DFT results

We ran vdW-DF-C09 on PtSBr₂ in P2₁/m (+2% biaxial strain in the (100) plane) and found that its E_strain is 3.250 meV/atom and its mean in-plane stress σ_∥ (positive = tensile) is 1.084 GPa.
We ran LDA on AlBr2 in C2/m (on the lattice of GaBr2) (remark: doubtful: it relaxed to a cell whose proportions differ from the given one's by over 8%) and found that its calculated bandgap is 2.8 eV.
When LaIrCu in P6̄m2 is calculated with PBEsol, the E_f is -0.3 eV/atom.
When BeO in Pm-3n (at 15 GPa) is calculated with PBEsol, the average volume per atom is 8 Å³ per atom. In the lab, BeO (P63mc) at ambient pressure shows a volume of 6.90 Å³/atom (diffraction).
When MgCd₃SeSTe₂ in Pm is calculated with MACE-MPA-0 (machine-learned potential), the wavenumber of the lowest-lying optical phonon at the Brillouin zone centre (negative if imaginary) is 30.80 cm⁻¹.
When RbK₃O₂ in P4̄m2 is calculated with HSE06, the calculated smallest valence-to-conduction band gap at the same k-point is 3.006 eV.
When CdHgSe2 in Cm (-0.75% biaxial strain in the (001) plane) is calculated with PET-MAD-S 1.6+D3(BJ) (machine-learned potential) (remark: without LO-TO splitting), the ω_max(Γ) is 188 cm⁻¹.
When Sc₂AsSe in P6₃/mmc is calculated with AM05 (remark: doubtful: it includes the strain energy of another functional's geometry), the E_f is -1.6 eV/atom.
When Ta₄Nb₄Ni₃Pd in I4mm is calculated with HISS, the average volume per atom is 16 Å³ per atom.
We ran SevenNet-0 (machine-learned potential) on Ta3W2Ru in P4/mmm and found that its B_0 is 249 GPa.
When chalcopyrite magnesium silicon arsenide is calculated with HSE06 (remark: without LO-TO splitting), the ω_max(Γ) is 402 cm⁻¹.
When CuIn₄AlSe₈ in P4̄2m is calculated with PET-OMAD-S (machine-learned potential), the average volume per atom is 27 Å³ per atom.
We ran optB88-vdW on SrSn2SbAs in C2/m and found that its calculated bandgap is 0.0 eV.
When CdS (cadmium sulfide) in R3m is calculated with PBEsol (remark: without LO-TO splitting), the ω_max(Γ) is 295 cm⁻¹. In the lab, CdS (F-43m) shows a highest zone-centre phonon of 246 cm⁻¹ (film, 4.1 nm, 100 K, in situ resonant Raman).
When L12 TaRh₃ is calculated with LDA, the average volume per atom is 14 Å³ per atom. When TaRh3 (Pm-3m) is measured, the volume is 14.38 Å³/atom (diffraction).
When orthorhombic silicon diselenide is calculated with r2SCAN+D3(BJ) (remark: doubtful: two programs disagree under rev-vdW-DF2), the cell length b is 9.673 angstrom. As measured, it has a = 5.76, b = 6.03, c = 9.76 Å (diffraction, on the paper's own axes).
We ran r²SCAN on Mn4CN in Fdd2 and found that its average volume per atom is 10 Å³ per atom.
We ran PET-MAD-S 1.6 (machine-learned potential) on BaSr3SnGe3 in Pmm2 (remark: without LO-TO splitting) and found that its ω_max(Γ) is 188 cm⁻¹.
When Cd₃HgS₃Se in Amm2 is calculated with Stillinger-Weber (force field), the average volume per atom is 26 Å³ per atom.
When GaAlAsSb in P3m1 (-2.4% biaxial strain in the (0001) plane) is calculated with mBEEF, the average volume per atom is 25 Å³ per atom.
When FeRu₂Co₃Ga₆ in C2/m is calculated with PBEsol (remark: doubtful: two programs disagree under PBEsol), the electronic DOS in a window of about ±0.4 eV centered on the Fermi energy is 0.820 states/eV per atom.
When PtPbSe in Pca21 is calculated with LDA, the electronic DOS in a window of about ±0.4 eV centered on the Fermi energy is 0.236 states/eV per atom.
When WGe₅C₆ in C222 (at 6 GPa) is calculated with PBEsol, the average volume per atom is 12 Å³ per atom.
When MgTe in F-43m (+1.6% biaxial strain in the (001) plane) is calculated with r²SCAN, the wavenumber of the lowest-lying optical phonon at the Brillouin zone centre (negative if imaginary) is 231.4 cm⁻¹, the lattice thermal conductivity (κ_xx + κ_yy + κ_zz)/3 at room temperature is 19.72 W m⁻¹ K⁻¹, the κ_lat ⊥ c at room temperature is 19.76 W m⁻¹ K⁻¹, the κ_ph ∥ c at room temperature is 19.63 W m⁻¹ K⁻¹ and the isotropic average of the lattice thermal conductivity tensor at room temperature in the absence of isotopic disorder is 21.07 W m⁻¹ K⁻¹.